Calculated properties

FeAl₂F₉ in #164, biaxially strained by -2% in the (0001) plane by DFT-LDA → largest on-site spin moment 4.310 μB
InSc₃O₆ in #8, (010) biaxial strain, ε_∥ = +3.6%, ε_⊥ = 0 by DFT (PBEsol) → m_e* 0.55 m_e
BaSc₂HfO₆ in #121, keeping the BaAl₂HfO₆ lattice by DFT (PBEsol) → calculated lowest direct bandgap 3.691 eV
CdB2CGe in Pmn21 by PET-OMat-S (machine-learned potential) (remark: without LO-TO splitting) → highest optical phonon frequency at Γ 1125 cm-1
β-SiC, biaxially strained by +1.5% in the (001) plane by DFT (PBEsol) → volume per atom 11 Å3/atom; vs observed: unstrained SiC (F-43m): volume 10.35 Å³/atom (diffraction)
Ge7Si5 in R3 by DFT (PBEsol) → volume per atom 21 Å3/atom
Pt₃Ni₅Ge₃Si₅ in #6 by SevenNet-l3i5 (machine-learned potential) → G_H 43.30 GPa, Hill-averaged Young's modulus 119.1 GPa
Pb₆SeTe₅ in #164 by SevenNet-l3i5 (machine-learned potential) → volume per atom 34 Å3/atom
ordered Mg₀.₅Cd₀.₅Te in #115 by DFT (PBE) → static dielectric constant ε_0 10
GaBPAs in P3m1 by DFT (PBEsol) → volume per atom 17 Å3/atom
CsMnI₃ in #194 by HSE06 hybrid DFT → calculated lowest direct bandgap 4.009 eV, largest on-site spin moment 4.530 μB; vs observed: ordered moment 3.7 μB (powder, for Mn, neutron diffraction)
ordered HfSe₁.₅Te₀.₅ in #164, ordered P3̄m1 structure with 25% unlike-atom pairs by PBE+D3(BJ) → calculated density 7.900 g/cm^3, average nearest-neighbor distance 2.698 Å, lattice parameter a 3.745 Å, unit-cell parameter c 24.97 Å
Ti3ReS5Se3 in P3m1, on the lattice of Mo3ReS5Se3 by PBE+D3(BJ) → average nearest-neighbor distance 2.432 Å, mean Ti-site bond distance (CN = 6) 2.457 Å
ordered Ge₀.₇₅Si₀.₂₅O₂ in #148 by DFT (PBEsol) → E_form -1.8 eV per atom
ordered CdS₀.₅Te₀.₅ in #156, +0.5% axial strain in the [112̄0] direction by HSE06 hybrid DFT → calculated lowest direct bandgap 0.859 eV
LuGa3 in Pm-3m, +4.5% uniaxial strain along [111] by r2SCAN meta-GGA → volume per atom 18 Å3/atom; vs observed: unstrained LuGa3 (Pm-3m): volume 18.11 Å³/atom (diffraction)